Computed values

HSE06 run on Co4Pt5Cd in #123 (remark: doubtful: it includes the strain energy of another functional's geometry) finished: E_form = -0.41 eV per atom
PET-OMat-S (machine-learned potential) run on B11 TiAu in P4/nmm finished: volume per atom = 17.1 Å^3/atom; vs observed: TiAu (Pm-3m): volume = 17.23 Å³/atom (diffraction)
HSE06 run on LaAgTiO4 in P4/nmm, at 3 GPa finished: calculated band gap E_g = 3.11 eV
PBEsol run on Mg6GeO8 in #225 finished: volume per atom = 9.9 Å^3/atom
PET-MAD-S 1.6 (machine-learned potential) run on FrRb2TaTe4 in #121, chemically ordered, I-42m finished: volume per atom = 45.9 Å^3/atom
HSE06 run on MnFe2Si in Fm-3m, -1.5% biaxial strain in the (001) plane finished: calculated band gap E_g = 0.00 eV
PBEsol run on Ga2CuAgO4 in #187 finished: bulk modulus B = 161 GPa
PBEsol run on SrZnSi in #187 finished: density of electronic states g(E) within roughly 0.2 eV on either side of the Fermi level = 0.379 states/eV per atom, ⟨v_F⟩ = 4.194 10⁵ m/s, arithmetic mean of the Voigt and Reuss shear moduli = 39.94 GPa, Hill Young's modulus E_H = 96.57 GPa, single-crystal elastic constant C11 = 131.2 GPa, single-crystal elastic constant C12 = 35.12 GPa
HSE06+BSE run on HfZr2GeO8 in #65 finished: n(589 nm) with excitonic effects = 2.128
LDA run on IrNi3Ge2Si2 in #6 finished: density of electronic states g(E) within roughly 0.2 eV on either side of the Fermi level = 0.291 states/eV per atom
TASK run on Sn3GeS4Se4 in #10 finished: calculated minimum vertical band gap = 1.352 eV
PBEsol run on cerium fluorosulfide in #129, biaxially strained by +1.5% in the (001) plane, cell otherwise fixed finished: density of electronic states g(E) within roughly 0.2 eV on either side of the Fermi level = 2.488 states/eV per atom, DOS spin polarization near E_F = 96.27 %, max. atomic spin moment m_s = 0.888 Bohr magnetons, total energy per atom referenced to zero strain = 4.942 meV/atom, average of the two in-plane principal stresses (tension taken as positive) = 3.130 GPa
mBEEF run on TiCo8 in #139 (remark: doubtful) finished: density of electronic states g(E) within roughly 0.2 eV on either side of the Fermi level = 0.630 states/eV per atom, DOS spin polarization near E_F = -60.07 %, max. atomic spin moment m_s = 1.650 Bohr magnetons
r2SCAN run on SnSi5C6 in #146, -3% [0001] uniaxial strain, lateral dimensions fixed finished: harmonic mean of the directional hole effective masses = 0.711 mₑ, total energy per atom referenced to zero strain = 16.82 meV/atom, longitudinal stress in uniaxial tension (+) or compression (−) = -16.27 GPa
r2SCAN run on LaMgGa in #194 finished: density of electronic states g(E) within roughly 0.2 eV on either side of the Fermi level = 0.564 states/eV per atom
MACE-MPA-0 (machine-learned potential) run on Pd2AgCu3 in #123 finished: E_form = -0.06 eV per atom
r2SCAN run on In5P2As3 in #119, +0.8% (110) biaxial strain finished: total energy per atom referenced to zero strain = 0.897 meV/atom, average of the two in-plane principal stresses (tension taken as positive) = 0.662 GPa
PBEsol run on Cu3Ge in Pm-3m finished: volume per atom = 12.3 Å^3/atom
vdW-DF3-opt1 run on La5Y3Sb8 in #166, +2.25% (0001) biaxial strain finished: calculated band gap E_g = 0.00 eV
GFN1-xTB (tight binding) run on Ga2Al4P5As in #156 finished: volume per atom = 21.8 Å^3/atom
r2SCAN+D3(BJ) run on C2H6Cl5SeTa in #36, strained +1.12% in shear between [001] and [100] (remark: doubtful: the cell may not be fully relaxed) finished: calculated band gap E_g = 2.51 eV
EAM (force field) run on TiNiCo2 in #123 finished: volume per atom = 12.5 Å^3/atom
PBEsol run on Cs2InCl5 in #123 finished: bulk modulus B = 12 GPa
Hartree-Fock run on Ba2MgN6Si6O6 in #148 finished: calculated minimum vertical band gap = 13.41 eV